| Formula | Symmetry | Functional | Volume [Å³ per atom] | experiment |
|---|---|---|---|---|
| ZnLa2BaO5 | I4/mcm, #140 | DFT (r2SCAN) | 15 | volume 15.38 Å³/atom (diffraction) |
| Fe2CsAsSe | I4mm, #107 | DFT (r2SCAN) | 25 | - |
| DyNi4B | P6/mmm | DFT (r2SCAN) | 12 | - |
| Ni3Mn2Ge | P4/mmm, #123 | DFT (r2SCAN) | 12 | - |
| HfRuP | P-62m | DFT (r2SCAN) | 15 | - |
| LiCl | F-43m | DFT (r2SCAN) | 20 | LiCl (Fm-3m): volume 17.00 Å³/atom (diffraction) |
| Mn2AsP | Pmma | DFT (r2SCAN) | 16 | - |
| Sr-122 | P2/c, #13 | DFT (r2SCAN) | 21 | SrFe2As2 (I4/mmm): volume 19.04 Å³/atom (diffraction) |
| Co7Si3 | R-3m, #166 | DFT (r2SCAN) | 11 | - |
| cubic LaAlO3 | Pm-3m | DFT (r2SCAN) | 11 | volume 11.08 Å³/atom (diffraction) |
| iron(III) fluoride | P6322, #182 | r2SCAN+U | 12 | FeF3 (R-3c): volume 12.98 Å³/atom (diffraction) |
| pentlandite nonacobalt octasulfide | - | DFT (r2SCAN) | 13 | volume 14.39 Å³/atom (diffraction) |